Computed values

Calculations on Nb2MoWFe8 (space group P3m1) with DFT (LDA) yield a DOS within ~0.4 eV of EF of 1.399 states/eV per atom, a spin polarization around the Fermi energy of 2.64 % and a max. atomic spin moment ms of 0.562 μ_B.

As measured, VO2 (P42/mnm) has a = 4.54 Å (rutile, X-ray diffraction) and a density of 4.65 g/cm³ (C4 (rutile type)). Calculations on rutile VO2 (space group P42/mnm) with DFT-PBEsol yield a unit-cell edge length a of 4.537 Å, a lattice parameter c of 2.804 Å, a crystal density of 4.771 g/cm3 and a mean distance to the closest neighbouring atom of 1.905 Å.

Calculations on Zr3CN2 (space group Immm, orthorhombic) (-1% strain applied along the [001] axis) with DFT-PBE yield a volume of 12.5 Å³ per atom.

With SevenNet-0 (machine-learned potential), we obtain for ZnSiN2 (zinc silicon nitride) (space group R3m, rhombohedral) a bulk elastic modulus of 177 GPa.

With DFT-PBE, we obtain for tetragonal K2SnCl6 (space group P4/mnc) (+3.6% biaxial strain in the (001) plane) a calculated minimum vertical band gap of 2.664 eV.

With DFT (LDA), we obtain for CuHg3 (space group Pm-3m) an E_form of 0.18 eV atom⁻¹.

Calculations on chalcopyrite NaPN2 (-2.4% equibiaxial strain in (001)) with PBE0@PBE yield a calculated VBM–CBM gap of 6.78 eV.

With DFT-PBEsol, we obtain for CoNiGeSi (space group Pmc21) a unit-cell edge length a of 3.227 Å, a cell length b of 5.810 Å, a lattice parameter c of 5.219 Å, a crystal density of 7.412 g/cm3, a mean distance to the closest neighbouring atom of 2.281 Å and a shortest Co nearest-neighbour distance of 2.291 Å.

Calculations on AuAg2CuIn (space group R3m, rhombohedral) (external pressure of 6 GPa) with DFT-PBEsol (remark: doubtful) yield a DOS within ~0.2 eV of EF of 0.264 states/eV per atom.

Experimentally, RuAl (Pm-3m) has a density of 7.95 g/cm³ (B2) and a = 2.992 Å (quoted from Fleischer et al.). Calculations on CsCl-type ruthenium monoaluminide with DFT-PBEsol yield a crystal density of 8.063 g/cm3, a mean distance to the closest neighbouring atom of 2.578 Å, a unit-cell edge length a of 2.977 Å and an avg. NN distance at the Al site (12 neighbors) of 2.711 Å.

With DFT-PBEsol, we obtain for Pb2TiSnO6 (space group I4mm, tetragonal) a unit-cell edge length a of 5.657 Å, a lattice parameter c of 8.085 Å, a crystal density of 8.689 g/cm3 and a mean distance to the closest neighbouring atom of 2.076 Å.

Calculations on Y2ScAsN4 (space group Pmm2, orthorhombic) (external pressure of 4 GPa) with HSEsol (remark: doubtful: the step to a band edge, which was taken from another method's bands, may not hold here) yield a calculated VBM–CBM gap of 0.54 eV.